First-principles data

| crystal | space group | system | functional | result | observed |
|---|---|---|---|---|---|
| antifluorite Li2Se | - | (001)-plane biaxial strain: +0.5% | DFT (LDA) | volume 17.0 Å³/atom | unstrained Li2Se (Fm-3m): volume 18.05 Å³/atom (diffraction) |
| β-Lu2Si2O7 | - | - | PET-OMAD-S (machine-learned potential) | bulk modulus 141 GPa | - |
| NaNCO | R3m | - | MACE-MPA-0 (machine-learned potential) | volume 15.0 Å³/atom | volume 13.93 Å³/atom (diffraction) |
| diamond-cubic Ge | - | (001)-plane biaxial strain: +0.75% | PW91 | volume 24.1 Å³/atom | unstrained Ge (Fd-3m): volume 22.64 Å³/atom (298 K, diffraction) |